Computed values

ScZrN (space group P-6m2) was studied in MS-PBEl, where its mean density of states in a window of roughly ±0.2 eV centred on EF equals 0.373 states/eV per atom.
Na₂LiInBr₂Cl₄ (space group P1) was studied in vdW-DF3-opt1 (remark: doubtful: it includes the strain energy of another functional's geometry), where its formation energy from the elements equals -1.65 eV atom⁻¹.
Within HISS, La₃FeSb (space group P4mm) is found to have a mean density of states in a window of roughly ±0.2 eV centred on EF of 0.618 states/eV per atom.
Within hybrid DFT (HSE06), Sc₆As₂PSe₃ (space group C2/m) is found to have a polycrystalline P-wave velocity of 6.133 km s⁻¹, a polycrystalline transverse sound velocity of 3.641 km s⁻¹ and an elastic Debye temperature θD of 443.1 K.
ScSiTe₃ (space group P3̄1m) was studied in SCAN+rVV10, where its V/N equals 30.6 Å³ per atom.
ZnCuSn₂P₃Sb (space group P1) was studied in DFT (r2SCAN), where its formation energy from the elements equals -0.10 eV atom⁻¹.
Within hybrid DFT (HSE06), HgInBiSe (space group R3m) is found to have a calculated energy band gap of 0.00 eV.
wurtzite ZnS (space group P63mc) (+4.5% shear strain between [0001] and [11-20]) was studied in DD-PBE0, where its calculated energy band gap equals 3.40 eV. Experimentally, unstrained ZnS (2H, P63mc) has a band gap of 3.91 eV (2 K, gap at Gamma).
Within r2SCAN+rVV10, Ca₂Na₂SeTeF₂ (space group P4mm) is found to have a formation energy from the elements of -2.45 eV atom⁻¹.
Within DFT (r2SCAN), Cu₅Sn (space group P2/m) is found to have a mean density of states in a window of roughly ±0.4 eV centred on EF of 0.267 states/eV per atom and a maximum phonon frequency at Γ (simulation cell) of 234.5 cm-1.
Within DFT (r2SCAN), Ti₇Au (space group P4/mmm) is found to have a mean density of states in a window of roughly ±0.2 eV centred on EF of 1.461 states/eV per atom.
Within rSCAN, TiVCSi (space group P3̄m1) is found to have a mean density of states in a window of roughly ±0.2 eV centred on EF of 0.409 states/eV per atom.
AuIn (space group C2/m) was studied in DFT (PBEsol), where its mean bond length between the Au site and its 10 nearest neighbours equals 3.143 Å.
Within optB88-vdW, α-SnO (space group P4/nmm) (-3% uniaxial strain along [110]) is found to have a strain energy of 8.307 meV/atom and a tension-positive uniaxial stress of -4.602 GPa.
TiTaGe (space group P4/nmm) was studied in PET-OMAD-S (machine-learned potential), where its softest optical mode frequency at q = 0 (negative if unstable) equals 62.83 cm-1.
Within hybrid DFT (HSE06), ScAl₂N₃ (space group I4̄m2) (ε_[100] = -1.5%, uniaxial) is found to have a calculated minimum direct energy gap of 3.562 eV.
Ta₃AlB₈ (space group P6/mmm) was studied in DFT (LDA), where its mean density of states in a window of roughly ±0.4 eV centred on EF equals 0.230 states/eV per atom.
YCuOTe (space group P4/nmm) (under an applied pressure of 5 GPa) was studied in PET-OMat-S (machine-learned potential), where its V/N equals 17.7 Å³ per atom.
LaBr₂ (space group R3m) ((0001)-plane biaxial strain: +2.4%) was studied in r2SCAN+D4, where its V/N equals 35.2 Å³ per atom. Experimentally, unstrained LaBr2 (P63/mmc) has a volume of 33.71 Å³/atom (diffraction).
YScInN₃ (space group P3m1) ((101̄0)-plane biaxial strain: -2.25%) was studied in DFT (PBEsol) (remark: without LO-TO splitting), where its top zone-centre optical mode equals 609 cm-1.
ZrHf₃N₄ (space group I4/mmm) (in the ZrTi₃N₄ lattice) was studied in DFT (r2SCAN), where its ⟨dNN⟩ equals 2.154 Å and its mean bond length between the Hf site and its 6 nearest neighbours equals 2.167 Å.
Fr₂Li₂ZnCuPo₄ (space group C222) was studied in mBEEF, where its V/N equals 34.1 Å³ per atom.
Within r2SCAN+rVV10, CuZnSb (space group Cmcm) (remark: doubtful) is found to have a mean density of states in a window of roughly ±0.2 eV centred on EF of 0.265 states/eV per atom.
SrMgAg₂ (space group R3̄m) was studied in DFT (PBEsol), where its V/N equals 25.3 Å³ per atom.